Simulation summary

Formula & Symmetry & System & Theory & Result & expt. \\
\hline
rhombohedral Ba3 Si8 Sr1 & R32 & +1.6% biaxial strain in the (11-20) plane & PET-OMat-S (machine-learned potential) & strain energy per atom 3.779 meV per atom; avg. in-plane stress (+ = tension) 1.479 GPa & - \\
antifluorite Mg2Ge & Fm-3m & at 2 GPa & GLLB-SC & CBM effective mass 0.24 m0 & Mg2Ge (Fm-3m) at ambient pressure: electron mass = 0.18 m_e (quoted in a review) \\